According to PBE, NiRb2Te2 (space group Immm, orthorhombic) (+1% axial strain in the [010] direction) has a unit cell dimension a of 3.904 Å, a unit-cell edge length b of 8.263 Å, a c-axis length of 10.88 Å, a crystal density of 4.587 g/cm^3, a mean NN distance of 3.013 Å and a distance from rubidium to the closest atom in its first coordination shell of 3.689 Å.
At the PBEsol level, Sn3Si7 (space group R3m) shows a unit cell dimension a of 4.077 Å, a c-axis length of 50.03 Å, a crystal density of 3.824 g/cm^3, a mean NN distance of 2.414 Å, a distance from tin to the closest atom in its first coordination shell of 2.538 Å and a longest Sn–X distance (X = first-shell neighbor) of 2.807 Å.
According to PBE+U, Bi2FeO4 (space group P4/ncc, tetragonal) has a unit cell dimension a of 8.734 Å and a c-axis length of 6.034 Å.
According to PBEsol, C2CaCdO6 (space group R-3, rhombohedral) has a unit cell dimension a of 4.987 Å, a c-axis length of 16.49 Å, a crystal density of 3.823 g/cm^3 and a mean NN distance of 1.500 Å.
At the PBE+D3(BJ) level, MoS2Se2W (space group P3m1, trigonal) shows a unit cell dimension a of 3.214 Å, a c-axis length of 12.40 Å, a crystal density of 7.513 g/cm^3 and a mean NN distance of 2.448 Å.
According to PBEsol, NbO8Si2Zr (space group I-4m2, tetragonal) (+1.5% isotropic strain within the (110) plane) has a unit cell dimension a of 6.579 Å, a c-axis length of 6.013 Å, a crystal density of 4.702 g/cm^3, a mean NN distance of 1.719 Å, a distance from zirconium to the closest atom in its first coordination shell of 2.134 Å and a longest Zr–X distance (X = first-shell neighbor) of 2.262 Å.
According to PBEsol, As3Co2Ni2P (space group Pmm2, orthorhombic) (at 20 GPa) has a unit cell dimension a of 3.417 Å, a unit-cell edge length b of 4.778 Å, a c-axis length of 5.869 Å, a crystal density of 8.507 g/cm^3, a mean NN distance of 2.263 Å and a distance from nickel to the closest atom in its first coordination shell of 2.277 Å.
In the lab, CoMnP (Pnma) shows a = 5.947, b = 3.504, c = 6.726 Å (diffraction, on the paper's own axes). According to PBEsol, CoMnP (space group Pnma, orthorhombic) (-0.5% isotropic strain within the (100) plane) has a unit cell dimension a of 5.799 Å, a unit-cell edge length b of 3.395 Å, a c-axis length of 6.559 Å, a crystal density of 7.449 g/cm^3, a mean NN distance of 2.222 Å and a distance from phosphorus to the closest atom in its first coordination shell of 2.149 Å.
According to PBEsol, W2MoTaN4 (space group P3m1) (-2.4% uniaxial strain along [1-100]) has a unit cell dimension a of 2.801 Å, a c-axis length of 11.58 Å, a crystal density of 14.55 g/cm^3, a mean NN distance of 2.144 Å, a distance from tantalum to the closest atom in its first coordination shell of 2.218 Å and a longest Ta–X distance (X = first-shell neighbor) of 2.259 Å.
At the PBEsol level, AsIn6P5 (space group Pm, monoclinic) shows a unit cell dimension a of 7.239 Å, a unit-cell edge length b of 4.184 Å, a c-axis length of 10.24 Å, a crystal density of 4.920 g/cm^3, a mean NN distance of 2.550 Å and a lattice angle β of the conventional cell of 90.04 degrees.
At the PBE level, Ga12Mn2Tm2V3 (space group R-3m, rhombohedral) shows a unit cell dimension a of 9.012 Å and a c-axis length of 13.55 Å.
According to PBEsol, Au4P3Pb2Sb (space group Cm, monoclinic) (+1% axial strain in the [100] direction) has a unit cell dimension a of 11.73 Å, a unit-cell edge length b of 3.366 Å, a c-axis length of 11.59 Å, a crystal density of 10.30 g/cm^3, a mean NN distance of 2.436 Å and a distance from gold to the closest atom in its first coordination shell of 2.290 Å.
At the rev-vdW-DF2 level, GeS4Sb2 (space group R3m, rhombohedral) shows a unit cell dimension a of 3.864 Å, a c-axis length of 37.72 Å, a crystal density of 4.539 g/cm^3, a mean NN distance of 2.661 Å, a distance from sulfur to the closest atom in its first coordination shell of 2.527 Å and a longest S–X distance (X = first-shell neighbor) of 2.915 Å.
At the r2SCAN level, IrCu3Al8 (space group C222) shows a unit cell dimension a of 4.861 Å, a unit-cell edge length b of 8.464 Å, a c-axis length of 8.605 Å, a crystal density of 5.616 g/cm^3, a mean NN distance of 2.521 Å and a distance from iridium to the closest atom in its first coordination shell of 2.431 Å.
In the lab, Si2V (P6422) shows a = 4.571 Å (hexagonal) and a density of 4.71 g/cm³ (C40, calculated from X-ray cell). According to r2SCAN, C40 Si2V has a unit cell dimension a of 4.532 Å, a c-axis length of 6.321 Å, a crystal density of 4.746 g/cm^3, a mean NN distance of 2.472 Å, a distance from vanadium to the closest atom in its first coordination shell of 2.489 Å and a longest V–X distance (X = first-shell neighbor) of 2.649 Å.
Measurements on GeNa2Zn (Cmcm) find a = 9.192, b = 7.42, c = 5.5 Å (167 K, diffraction, on the paper's own axes). According to PBE, GeNa2Zn (space group Cmcm, orthorhombic) has a unit cell dimension a of 9.243 Å, a unit-cell edge length b of 7.440 Å, a c-axis length of 5.518 Å, a crystal density of 3.221 g/cm^3, a mean NN distance of 2.799 Å and a distance from zinc to the closest atom in its first coordination shell of 2.451 Å.